Simulation summary

Mo4Se5Te3 (space group P3m1) by optB86b-vdW → V/N 22.2 Å³/atom
orthorhombic ordered Ba0.5Sr0.5Au2 (space group #71) by MACE-MPA-0 (machine-learned potential) → lowest zone-centre optic mode frequency (negative when imaginary) 24.70 cm^-1
orthorhombic BaScCuTe3 (barium scandium copper telluride) (space group #63) by B3PW91 → calculated direct band gap 1.677 eV
1T-VS2 by MS1 → magnetization M 0.33 μ_B/atom
A15 IrV3 (space group #223) by HISS → lowest zone-centre optic mode frequency (negative when imaginary) 153.3 cm^-1
monoclinic Ba2SrLaO4 (barium strontium lanthanum oxide) (space group #12) by DFT-r2SCAN → ρ 6.196 g/cm^3, ⟨dNN⟩ 2.577 angstrom, a 12.70 angstrom, lattice parameter b 3.741 angstrom, c-axis lattice parameter 6.473 angstrom, conventional unit cell angle β 99.96 degrees
GaAl5N3As3 (space group P3m1) by r2SCAN+SOC → average DOS within approximately ±0.4 eV of the Fermi level 0.070 states/eV per atom
orthorhombic Zn2SiO4 (space group #55) by DFT-HSE06 → calculated energy gap 4.31 eV; vs measured: Zn2SiO4 (willemite, R-3): band gap = 5.4 eV
cubic intermetallic IrAg7 (space group #225) by DFT (LDA) → lowest zone-centre optic mode frequency (negative when imaginary) 84.22 cm^-1
rhombohedral Sn2AsS (space group #166) by DFT-r2SCAN → compression modulus 64 GPa
tetragonal intermetallic YRuIrGa2 (space group #119) by SOGGA → average DOS within approximately ±0.2 eV of the Fermi level 0.542 states/eV per atom
rhombohedral K4CdAs2 (potassium cadmium arsenide) (space group #166), at 2 GPa by DFT-PBEsol → electron effective mass 0.24 m_e
TiCo2P2 (space group P-3m1) by DFT-HSE06 → ΔEf -0.66 eV/atom
rhombohedral CuLuS2 (copper lutetium sulfide) (space group #166) by DFT-r2SCAN → V/N 18.3 Å³/atom; vs measured: CuLuS2 (Pnma): volume = 20.06 Å³/atom (diffraction)
CsYTe2 (space group R3m) by PET-OMat-S+D3(BJ) (machine-learned potential) → compression modulus 29 GPa
orthorhombic Sr2MgSb2 (strontium magnesium antimonide) (space group #36) by AM05 (remark: without LO-TO splitting) → ω_max(Γ) 256 cm^-1
Cu2ZrP2 (space group P-3m1), +4.5% uniaxial strain along [0001], other dimensions held by DFT-r2SCAN (remark: without LO-TO splitting) → ω_max(Γ) 318 cm^-1
hexagonal NbWGe (niobium tungsten germanide) (space group #189) by HSE03 → calculated energy gap 0.00 eV
tetragonal CrVMoNbC2 (space group #99) by AM05 → average DOS within approximately ±0.4 eV of the Fermi level 0.610 states/eV per atom
monoclinic ordered In0.5Ga0.5P0.25Sb0.25As0.5 (space group #6) by DFT-PBEsol → V/N 26.1 Å³/atom
Ta10PdPt (space group C2/m) by PET-OMAD-S (machine-learned potential) → V/N 17.1 Å³/atom
pyrite-type MgF2 by PET-OMat-S (machine-learned potential) → isotropic average of the lattice thermal conductivity tensor at 300 K 7.747 W/(m K), average κL at 300 K (isotopically pure) 7.810 W/(m K); vs measured: MgF2 (P42/mnm): thermal conductivity = 15 W/(m K) (293 K)
BaRh2Sn (space group R-3m), +1.5% uniaxial strain along [0001] by r2SCAN+SOC → V/N 25.6 Å³/atom
monoclinic Sc2GaS (scandium gallium sulfide) (space group #12) by OFR2 → V/N 18.8 Å³/atom